Calculated properties

MnHgSSe [P3m1]; PBE (remark: doubtful); electronic DOS in a window of about ±0.2 eV centered on the Fermi energy: 0.043 states/eV per atom; electron spin polarization in an energy window around EF: 45.38 %
GeSc2Se2Te2 [Imm2, no. 44]; PET-OMAD-S (machine-learned potential); lowest zone-center optical phonon frequency (negative if imaginary): -68.15 1/cm
Ti2VZrGe2Si6 [C2, no. 5], lattice fixed to that of HfZrTi2Ge2Si6; PBEsol (remark: doubtful: the average over energy may be far from the value at the Fermi level itself, and can even change the other way); electronic DOS in a window of about ±0.4 eV centered on the Fermi energy: 0.344 states/eV per atom
ZnCdMg2S4 [Pm, no. 6], under biaxial strain of +1.5% in the (010) plane; HSE06@PBE; calculated smallest direct gap: 3.006 eV
MgPdGa6 [P4/mmm]; PBE; ΔEf: -0.2 eV atom⁻¹
MoO2Br2, nanosheet, isotropic in-plane strain of -0.5%; PBE; calculated smallest direct gap: 1.424 eV
PdAu7 [Cmmm]; PET-OMAD-S (machine-learned potential); Hill shear modulus: 25.71 GPa; VRH-averaged elastic modulus E: 73.37 GPa
CdMgSTe [P3m1, no. 156], under biaxial strain of +3% in the (0001) plane; r²SCAN; cell volume per atom: 30 Å^3/atom
VNbO4 [P-421m], spins ferromagnetic; PBE; electronic DOS in a window of about ±0.4 eV centered on the Fermi energy: 0.376 states/eV per atom; electron spin polarization in an energy window around EF: 87.93 %; maximum site-projected spin moment: 1.679 μB
BiZnK [P4/nmm, no. 129]; LDA; ΔEf: -0.2 eV atom⁻¹
BiSbTe3 [R3m, no. 160]; MACE-MPA-0+D3(BJ) (machine-learned potential); cell volume per atom: 33 Å^3/atom
ordered Ge1.5Si1.5Sb4 [Pm, no. 6]; PET-OMat-S (machine-learned potential); cell volume per atom: 34 Å^3/atom
Y2GeSiO7 [Pm, no. 6]; PBE; electron band mass: 0.52 m_0
Ge2SbGaTe5 [P3m1, no. 156]; LDA; electronic DOS in a window of about ±0.2 eV centered on the Fermi energy: 0.269 states/eV per atom
AlIn3Cu4O8 [P2/m, no. 10], uniaxially strained by -0.5% along [001]; PBEsol; electron band mass: 0.51 m_0
ilmenite-type ZnSnO3 [R-3]; PBEsol; a: 5.315 Å; unit cell dimension c: 14.04 Å; calculated density: 6.731 g cm⁻³; mean nearest-neighbor separation: 2.033 Å; shortest Zn–neighbor distance in the first coordination shell: 2.029 Å; longest Zn bond length in the first coordination shell: 2.284 Å; vs expt.: a = 5.284, c = 14.091 Å (ilmenite, powder X-ray diffraction)
NiCuSrAs2 [I-4m2, no. 119], under biaxial strain of +1.5% in the (110) plane; PBEsol; strain component in the direction normal to (110): -1.356 %
GeBi4Te7 [P-3m1]; rev-vdW-DF2; cell volume per atom: 33 Å^3/atom
ZnHg3SeTe3 [R3m, no. 160], lattice fixed to that of Cd3ZnSeTe3; PBE; mean nearest-neighbor separation: 2.719 Å; mean distance d_avg of the 4 nearest atoms from the Hg site: 2.813 Å
monoclinic NiP2 [C2/c, no. 15], under biaxial strain of +0.8% in the (100) plane; PBEsol; cell volume per atom: 14 Å^3/atom; vs expt.: unstrained NiP2 (C2/c): volume = 14.50 Å³/atom (diffraction)
CoMn3Si4 [R3, no. 146], uniaxially strained by -3% along [0001]; r²SCAN; electronic DOS in a window of about ±0.2 eV centered on the Fermi energy: 0.439 states/eV per atom; electron spin polarization in an energy window around EF: -48.97 %; maximum site-projected spin moment: 2.305 μB
CsCl-type RhIn, lattice fixed to that of ZrRh; PET-MAD-S 1.6 (machine-learned potential); speed of sound (longitudinal, polycrystalline): 3.827 km/s; transverse acoustic velocity vT in polycrystalline form: 1.859 km/s; elastic-constant Debye temperature TD: 237.5 K
PtTiSi [F-43m, no. 216], lattice fixed to that of HfPtSi; GW (G₀W₀@PBE); calculated Eg: 1.2 eV
ordered Ga0.5Al0.5N [R3m, no. 160]; PBE+D3(BJ); cell volume per atom: 11 Å^3/atom
PbCO4 [P4/nbm, no. 125]; PBE; a: 5.702 Å; unit cell dimension c: 4.283 Å; calculated density: 6.753 g cm⁻³; mean nearest-neighbor separation: 1.586 Å
BaMnF4 [Cmc21], spins ferromagnetic; r²SCAN; maximum site-projected spin moment: 4.610 μB; vs expt.: BaMnF4 (Cmc21): ordered moment = 4.8 μB (for Mn, neutron diffraction)
zinc-blende AlP [F-43m, no. 216]; GFN1-xTB (tight binding); cell volume per atom: 22 Å^3/atom
VNbCN [P4/mmm]; PET-OMAD-S (machine-learned potential); cell volume per atom: 10 Å^3/atom
Ag6NiCo6Si2 [Fd-3m, no. 227]; PBE; maximum site-projected spin moment: 1.190 μB
TiCrN2 [P6_3/mmc, no. 194]; PBE; cell volume per atom: 9 Å^3/atom
WNiCa2O6 [P2_1/c, no. 14]; PBE+U; cell volume per atom: 12 Å^3/atom; vs expt.: volume = 11.50 Å³/atom (diffraction)
HgCdSSe [P3m1, no. 156]; PBEsol+D3; Hill shear modulus: 13.93 GPa; VRH-averaged elastic modulus E: 39.26 GPa; elastic stiffness constant C11: 96.59 GPa; elastic stiffness constant C12: 68.22 GPa; elastic stiffness constant C13: 57.31 GPa